Computed values

Si2GeSn (space group P3m1, No. 156), (0001) plane strained biaxially by +2%, remaining dimensions unchanged; r²SCANh; calculated energy gap 0.00 eV
LiNbO3-type MgTiO3; MACE-MPA-0 (machine-learned potential); elastic stiffness constant C44 63.32 GPa; ν (Hill average) 0.290; polycrystalline longitudinal sound velocity 8.245 km/s; transverse sound velocity vt of the polycrystalline aggregate 4.483 km/s; elastic-constant Debye temperature TD 677.9 K [experimental value: MgTiO3 (R-3): Debye temperature = 687 K (from elastic constants, from the density and sound velocities measured by Liebermann); MgTiO3 (ilmenite structure, R-3): longitudinal speed of sound = 8.38 km/s (polycrystal), transverse speed of sound = 4.49 km/s (polycrystal)]
MgZnO2 (space group P3m1), +0.5% biaxial strain in the (0001) plane; rigid-ion Morse (force field); cell volume per atom 11.9 Å^3/atom
SbVSe4, isolated sheet, uniaxial ΔL/L0 = +1.6% along the in-plane direction orthogonal to a shortest lattice vector; HSEsol (remark: doubtful: this k-mesh is coarse for a metal); E_vac − EF 5.77 eV